chromium vanadium oxide Cr3V5O12 (I2_13)
functional: r2SCAN+U
remark: the magnetic order is undecided
largest atomic magnetic moment: 2.48 μ_B
magnetic polarization J: 1.08 T
energy by which FM order is favored over the best competing order: 0.7 meV per magnetic atom

strontium lanthanum nickel telluride SrLa2NiTe5 (Pnma)
functional: r²SCAN
largest atomic magnetic moment: 1.04 μ_B
magnetic polarization J: 0.00 T
energy by which FM order is favored over the best competing order: -46 meV per magnetic atom

calcium zinc cobalt telluride CaZn2CoTe4 (P3m1)
functional: r²SCAN
remark: the magnetic order is undecided
largest atomic magnetic moment: 2.19 μ_B
magnetic polarization J: 0.09 T
abs(P(E_F)): 14 %
energy by which FM order is favored over the best competing order: 0.0 meV per magnetic atom

bismuth cobalt telluride Bi2CoTe5 (I4/mmm)
functional: r2SCAN+rVV10
largest atomic magnetic moment: 1.87 μ_B
magnetic polarization J: 0.00 T
abs(P(E_F)): 0.00 %
energy by which FM order is favored over the best competing order: -12 meV per magnetic atom

lithium calcium iridium oxide LiCa3IrO6 (R-3c)
functional: r²SCAN
largest atomic magnetic moment: 0.78 μ_B
magnetic polarization J: 0.00 T

magnesium cobalt palladium oxide MgCoPdO3 (C2/m)
functional: r2SCAN+U
largest atomic magnetic moment: 2.56 μ_B
magnetic polarization J: 0.00 T
abs(P(E_F)): 0.00 %
energy by which FM order is favored over the best competing order: -62 meV per magnetic atom

ZrNb2O5 (R-3)
functional: r²SCAN
remark: the magnetic order is undecided
largest atomic magnetic moment: 0.09 μ_B

tantalum niobium selenide TaNb2Se5 (P2_1/c)
functional: r2SCAN+rVV10
remark: the magnetic order is undecided
largest atomic magnetic moment: 1.04 μ_B
magnetic polarization J: 0.00 T
abs(P(E_F)): 0.00 %
energy by which FM order is favored over the best competing order: -4 meV per magnetic atom

Mn2SiTeF6 (Fdd2)
functional: r2SCAN+U
largest atomic magnetic moment: 4.20 μ_B
magnetic polarization J: 0.00 T
energy by which FM order is favored over the best competing order: -13 meV per magnetic atom

intermetallic SrCoPd (P2_1/m)
functional: r²SCAN
remark: the magnetic order is undecided
largest atomic magnetic moment: 2.09 μ_B
magnetic polarization J: 0.34 T
abs(P(E_F)): 44 %
energy by which FM order is favored over the best competing order: 0.0 meV per magnetic atom

zinc cobalt telluride Zn3CoTe5 (Pmma)
functional: r2SCAN+rVV10
largest atomic magnetic moment: 1.34 μ_B
magnetic polarization J: 0.05 T
abs(P(E_F)): 86 %
energy by which FM order is favored over the best competing order: 18 meV per magnetic atom

iron cobalt boride FeCoB (P4/mbm)
functional: revTPSS
largest atomic magnetic moment: 1.99 μ_B
magnetic polarization J: 1.41 T
abs(P(E_F)): 44 %
energy by which FM order is favored over the best competing order: 66 meV per magnetic atom

LaVP2 (Pbcm)
functional: r2SCAN+rVV10
remark: the magnetic order is undecided
largest atomic magnetic moment: 1.29 μ_B
magnetic polarization J: 0.00 T
abs(P(E_F)): 0.00 %

yttrium manganese telluride YMnTe3 (Pnma)
functional: r2SCAN+rVV10
largest atomic magnetic moment: 4.06 μ_B
magnetic polarization J: 0.35 T
abs(P(E_F)): 91 %
energy by which FM order is favored over the best competing order: 42 meV per magnetic atom

iron tantalum selenide Fe3TaSe5 (Pmm2)
functional: r2SCAN+rVV10
largest atomic magnetic moment: 3.28 μ_B
magnetic polarization J: 0.00 T
abs(P(E_F)): 0.00 %
energy by which FM order is favored over the best competing order: -198 meV per magnetic atom

GeRu2O5 (Pmn21)
functional: r²SCAN
largest atomic magnetic moment: 0.99 μ_B
magnetic polarization J: 0.05 T
abs(P(E_F)): 14 %

Al2TaO5 (P21/c)
functional: r²SCAN
largest atomic magnetic moment: 0.36 μ_B
magnetic polarization J: 0.00 T
energy by which FM order is favored over the best competing order: -4 meV per magnetic atom

Ti3O4 (Pmmm)
functional: r2SCAN+U
largest atomic magnetic moment: 0.85 μ_B
magnetic polarization J: 0.00 T
energy by which FM order is favored over the best competing order: -181 meV per magnetic atom

manganese gallium germanide Mn6GaGe (I-4m2)
functional: PBEsol
remark: the magnetic order is undecided
largest atomic magnetic moment: 2.26 μ_B
magnetic polarization J: 0.00 T
abs(P(E_F)): 0.00 %
energy by which FM order is favored over the best competing order: -54 meV per magnetic atom

Be4Ni3Al5O16 (P1)
functional: HSE06
remark: the magnetic order is undecided
largest atomic magnetic moment: 0.91 μ_B
magnetic polarization J: 0.15 T
energy by which FM order is favored over the best competing order: 0.0 meV per magnetic atom

perovskite YTiO3 (Pnma)
functional: r2SCAN+U
largest atomic magnetic moment: 0.68 μ_B
magnetic polarization J: 0.20 T
energy by which FM order is favored over the best competing order: 5 meV per magnetic atom
expt.: ordered moment = 0.77 μB (powder, for Ti, low temperature, neutron diffraction), net moment = 0.168 μB/atom (in a field of 7 T along the easy axis, at 5 K, by SQUID magnetometry, on a single crystal)

nickel hafnium oxide NiHf2O6 (P2_1/c)
functional: r2SCAN+U
largest atomic magnetic moment: 0.76 μ_B
magnetic polarization J: 0.00 T
abs(P(E_F)): 100 %
energy by which FM order is favored over the best competing order: 21 meV per magnetic atom

LiFeGeO4 (Pc)
functional: r2SCAN+U
largest atomic magnetic moment: 3.83 μ_B
magnetic polarization J: 0.00 T
energy by which FM order is favored over the best competing order: -1 meV per magnetic atom

chromium ruthenium telluride CrRuTe3 (P-6m2)
functional: r2SCAN+rVV10
remark: the magnetic order is undecided
largest atomic magnetic moment: 3.23 μ_B
magnetic polarization J: 0.30 T
abs(P(E_F)): 11 %
energy by which FM order is favored over the best competing order: 0.0 meV per magnetic atom

molybdenum technetium oxide Mo4TcO14 (P3m1)
functional: r2SCAN+U
largest atomic magnetic moment: 1.00 μ_B
magnetic polarization J: 0.00 T
abs(P(E_F)): 0.00 %
energy by which FM order is favored over the best competing order: -121 meV per magnetic atom

zinc tantalum nitride ZnTaN2 (P6_3mc)
functional: r²SCAN
remark: the magnetic order is undecided
largest atomic magnetic moment: 0.23 μ_B
magnetic polarization J: 0.19 T
abs(P(E_F)): 72 %
energy by which FM order is favored over the best competing order: 1 meV per magnetic atom

BaFeSbSe4 (P2_1/c)
functional: r²SCAN
largest atomic magnetic moment: 3.47 μ_B
magnetic polarization J: 0.00 T
energy by which FM order is favored over the best competing order: -120.2 meV per magnetic atom

intermetallic Fe4Co3Ni (P4/mmm)
functional: r²SCAN
largest atomic magnetic moment: 3.10 μ_B
magnetic polarization J: 2.34 T
abs(P(E_F)): 65 %
energy by which FM order is favored over the best competing order: 263 meV per magnetic atom

lithium calcium nickel nitride LiCa2NiN2 (P4_2/mnm)
functional: PBEsol
largest atomic magnetic moment: 0.63 μ_B
magnetic polarization J: 0.13 T
abs(P(E_F)): 100 %
energy by which FM order is favored over the best competing order: 20 meV per magnetic atom

Cu2PdGeO5 (P2/m)
functional: r²SCAN
remark: the magnetic order is undecided
largest atomic magnetic moment: 0.63 μ_B
magnetic polarization J: 0.00 T
abs(P(E_F)): 10 %
energy by which FM order is favored over the best competing order: -22 meV per magnetic atom

intermetallic ScTi2Mn (Pmmn)
functional: r²SCAN
largest atomic magnetic moment: 3.89 μ_B
magnetic polarization J: 0.03 T
abs(P(E_F)): 39 %

Pb2TcO4 (P42/mbc)
functional: r²SCAN
largest atomic magnetic moment: 1.67 μ_B
magnetic polarization J: 0.00 T
energy by which FM order is favored over the best competing order: -41 meV per magnetic atom